Simulation summary

a (110)-oriented TaSi2C3 surface (Cmc2_1) (thickness t = 4.9 Å) was studied in r2SCAN+SOC, where its surface energy equals 2.41 J/m².
Within HSE06, Zr substituting for Sc in LaScNi4 (F-43m) (1 in 4) is found to have a substitution energy of 0.84 eV.
Ga substituting for In in In2AlBSb4 (Pmm2) (1 in 8) was studied in r2SCAN, where its calculated gap between filled and empty levels equals 0.043 eV.
Pt2Co7Fe5 (C2/m) was studied in PBEsol (remark: doubtful: it relaxed to a cell whose proportions differ from the given one's by over 8%), where its density of states within about 0.4 eV of the Fermi level equals 0.860 states/eV per atom, its spin polarisation near the Fermi level equals -47.20 % and its largest spin moment on one atom equals 2.755 μB.
The (100) surface of SrRhZn (P4/nmm) (9.0 Å film) was studied in PET-OMAD-S (machine-learned potential), where its surface energy equals 0.91 J/m².
a (10-10)-oriented Al3Pd2Sc3Si surface (P-62m) (thickness t = 6.1 Å) was studied in PBEsol, where its work function equals 3.64 eV.
Ta2RuCo5 (Cmmm) was studied in r2SCAN+rVV10, where its volume equals 12.1 Å³ per atom.
a (100)-oriented PtRh2Fe surface (I-4m2) (thickness t = 7.6 Å) was studied in vdW-DF-C09, where its calculated band gap equals 0.00 eV.
Within MS-B86bl, dinickel boride (I4/mcm) is found to have a density of states within about 0.4 eV of the Fermi level of 0.640 states/eV per atom.
Within PBEsol, Zn6HfSc5 (Cmmm) (remark: without LO-TO splitting) is found to have a highest zone-center phonon of 243 cm⁻¹.
Within r2SCAN, a (100)-oriented Mo2Sb3 surface (C2/m) (thickness t = 11.8 Å) is found to have a density of states within about 0.2 eV of the Fermi level of 0.447 states/eV per atom.
Within HISS, a Ge dopant on an As site (GeAs) in Co2AsO4Cl (P2_1/m) (substituted fraction x = 1/4) is found to have a calculated gap between filled and empty levels of 2.062 eV, a net spin moment of the cell of 25 μB and a largest spin moment on one atom of 3.082 μB.
Within PET-OMAD-S (machine-learned potential), In6P2As3Sb (Pmm2) is found to have a bulk modulus of 54 GPa.
Within PBEsol, Zn4CdS3Se2 (I-4m2) is found to have an elastic constant C13 of 58.74 GPa, an elastic constant C33 of 94.54 GPa, an elastic constant C44 of 36.67 GPa, a Poisson's ratio (Hill average) of 0.326, a longitudinal speed of sound in a polycrystal of 4.685 km/s and a transverse speed of sound in a polycrystal of 2.383 km/s.
Within PBEsol, a (11-20)-oriented Sn2CuCo surface (P-6m2) (thickness t = 10.0 Å) is found to have a mean distance to the nearest neighbour of 2.514 Å, a distance between the film's outermost nuclei of 8.178 Å and a shortest distance between two atoms of 2.335 Å.
Within LDA+SOC, a Ni dopant on a Co site (NiCo) (site 2 of 2) in Zr2HfCo6Si6 (I4/mmm) (dopant: Ni, 16.7%) is found to have a density of states within about 0.4 eV of the Fermi level of 0.633 states/eV per atom, a net spin moment of the cell of 0.101 μB, a largest spin moment on one atom of 0.064 μB and a largest orbital moment on one atom, in size of 0.005 μB.
Within HSE06, a (110)-oriented Zn2ZrSc surface (Fm-3m) (thickness t = 7.0 Å) is found to have a work function of 4.09 eV.
A neutral Cd antisite on the Zn site (CdZn) (site 1 of 2) in ZnCdSe2 (R3m) (32-atom supercell, elemental reference states) was studied in HSE06 (remark: doubtful: it includes the strain energy of another functional's geometry), where its formation energy equals 0.25 eV.
a (010)-oriented B5PAs2Sb2 surface (Imm2) (thickness t = 6.9 Å) was studied in PET-OMat-S (machine-learned potential), where its surface energy equals 1.29 J/m².
Li4HfTi3Rh4Pb4 (P-43m) was studied in PBEsol, where its longitudinal speed of sound in a polycrystal equals 4.382 km/s, its transverse speed of sound in a polycrystal equals 2.231 km/s and its elastic Debye temperature equals 295.2 K.
Sn4FeMn (I422) was studied in TM, where its density of states within about 0.2 eV of the Fermi level equals 0.587 states/eV per atom, its spin polarisation near the Fermi level equals -28.33 % and its largest spin moment on one atom equals 2.325 μB.
Within PBEsol, a (100) film of Tc2P3 (~10 Å thick) is found to have a density of states within about 0.2 eV of the Fermi level of 0.517 states/eV per atom.
Within HSE06, a neutral O vacancy (site 4 of 4) in YScGe2O7 (C2) (33-atom cell) is found to have a calculated widest gap near the Fermi level of 4.530 eV and a calculated gap between filled and empty levels of 4.530 eV.
a (10-10)-oriented wurtzite cadmium telluride surface (thickness t = 7.9 Å) was studied in PBE0@PBE, where its calculated band gap equals 2.77 eV. Experimentally, CdTe (P63mc) has a band gap of 1.47 eV (film, UV-Vis absorption).
A (0001) film of Rh3Ta (thickness ~11 Å, Cu replacing the outermost Rh atoms) was studied in SOGGA, where its density of states within about 0.2 eV of the Fermi level equals 0.543 states/eV per atom.
a (11-20)-oriented Ga2RuCa surface (R-3m) (thickness t = 4.2 Å) was studied in r2SCAN, where its surface energy equals 1.07 J/m².
Within LDA, RuCo3 (P-6m2) is found to have a magnetic moment of 0.91 μB per atom.
LuTeH (P-6m2) was studied in HSE06, where its formation energy equals -1.21 eV per atom.
Within HSE03+SOC, a (100)-oriented nickel bismuthide surface (Cmcm) (thickness t = 9.2 Å) (remark: doubtful: it includes the strain energy of another functional's geometry) is found to have a surface energy of 0.65 J/m².
Within r2SCAN, a (100)-oriented ZnTi8Sb2 surface (C2/m) (thickness t = 13.5 Å) is found to have a density of states within about 0.2 eV of the Fermi level of 1.108 states/eV per atom.
Within LDA, the (10-10) surface of Rb2CdSnCl6 (R-3) (8.7 Å film) is found to have an ionization energy of 6.57 eV.
A Bi dopant on a La site (BiLa) in SnLa2I2 (R-3m) (substituted fraction x = 1/14) was studied in vdW-DF-cx (remark: doubtful: it includes the strain energy of another functional's geometry), where its substitution energy equals 1.91 eV.